Computed values

According to r2SCAN+U, V₂Si₂O₇ (P1̄, triclinic) has a site magnetic moment (max.) of 1.55 Bohr magnetons, a spontaneous magnetization of 0.00 T and an energy of the lowest non-ferromagnetic order relative to the ferromagnetic state of -4 meV per magnetic atom.

According to r2SCAN+rVV10, GdSI (Pmmn, orthorhombic) has a site magnetic moment (max.) of 6.97 Bohr magnetons, a spontaneous magnetization of 0.00 T and an energy of the lowest non-ferromagnetic order relative to the ferromagnetic state of -3 meV per magnetic atom.

At the r2SCAN+rVV10 level, GdLi₃I₃Br₃ (R3, rhombohedral) (remark: the magnetic order is undecided) shows a site magnetic moment (max.) of 6.98 Bohr magnetons, a spontaneous magnetization of 0.28 T and an energy of the lowest non-ferromagnetic order relative to the ferromagnetic state of 0.0 meV per magnetic atom.

At the r2SCAN+U level, Ba3MnNb2O9 (P-3m1) shows a site magnetic moment (max.) of 4.23 Bohr magnetons, a spontaneous magnetization of 0.00 T and an energy of the lowest non-ferromagnetic order relative to the ferromagnetic state of -4 meV per magnetic atom. When it is measured, the ordered moment is 4.91 μB (for Mn, 1.5 K, neutron powder diffraction) and the saturation moment per atom is 0.3267 μB (polycrystal, in a saturating field, 1.5 K, dc magnetization up to 35 T).

At the r²SCAN level, W₁₂TiAl₇O₄₈ (P1, triclinic) (remark: the magnetic order is undecided) shows a site magnetic moment (max.) of 0.61 Bohr magnetons, a spontaneous magnetization of 0.01 T and an energy of the lowest non-ferromagnetic order relative to the ferromagnetic state of 0.0 meV per magnetic atom.

According to r²SCAN, CuCa₂₆F₅₄ (Immm, orthorhombic) (remark: the magnetic order is undecided) has a site magnetic moment (max.) of 0.79 Bohr magnetons and a spontaneous magnetization of 0.01 T.

At the r2SCAN+U level, V₇FeSr₁₆O₃₂ (P4/mmm, tetragonal) shows a site magnetic moment (max.) of 3.94 Bohr magnetons, a spontaneous magnetization of 0.00 T and an energy of the lowest non-ferromagnetic order relative to the ferromagnetic state of -9 meV per magnetic atom.

At the r2SCAN+U level, In₇Cu₁₆SbO₃₂ (C2, monoclinic) shows a site magnetic moment (max.) of 0.63 Bohr magnetons, a spontaneous magnetization of 0.00 T and an energy of the lowest non-ferromagnetic order relative to the ferromagnetic state of -3 meV per magnetic atom.